First-principles data

Q: What does TASK give for MgIn2O4 [#63]?
A: The calculated energy gap is 3.0 eV.

Q: What does DFT-HSE06 give for La2AsS [#123]?
A: The bulk modulus B is 78 GPa.

Q: What does DFT-HSE06 give for ZrOSe [#129]?
A: The atomic volume is 15 Å³/atom.

Task: estimate the DFT-HSE06 result for Sn5Ge4C3 [Cm].
Answer: atomic volume 21 Å³/atom

Q: What does DD-r2SCANH give for SiH3I [#31]?
A: The calculated minimum direct band gap is 6.561 eV.

Q: What does DFT-HSE06 give for BaPt2In2 [I4/mmm]?
A: The atomic volume is 24 Å³/atom.

Task: estimate the DFT-PBEsol result for InGa4PAs4 [#160].
Answer: softest optical mode frequency at q = 0 (negative if unstable) 37.58 cm-1

Task: estimate the DFT-r2SCAN result for ScPtPdIn [F-43m].
Answer: atomic volume 17 Å³/atom

Q: What does DFT-PBEsol give for MgCdSSe [#156] ((0001) biaxial strain, ε = +3%) (remark: without LO-TO splitting)?
A: The maximum zone-center phonon frequency (no LO-TO splitting) is 310 cm-1.

Task: estimate the PET-MAD-S 1.6 (machine-learned potential) result for TiPt4Al [#65] ((001) biaxial strain, ε = +1%).
Answer: softest optical mode frequency at q = 0 (negative if unstable) 61.00 cm-1

Q: What does DFT-HSE06 give for Ni7Al [#139] (remark: doubtful)?
A: The softest optical mode frequency at q = 0 (negative if unstable) is -556.6 cm-1.

Task: estimate the CHGNet 0.3.0 (machine-learned potential) result for L21 ScCu2In ((001) biaxial strain, ε = -2%).
Answer: atomic volume 16 Å³/atom
In experiments on unstrained ScCu2In (Fm-3m), the volume is 16.09 Å³/atom (diffraction).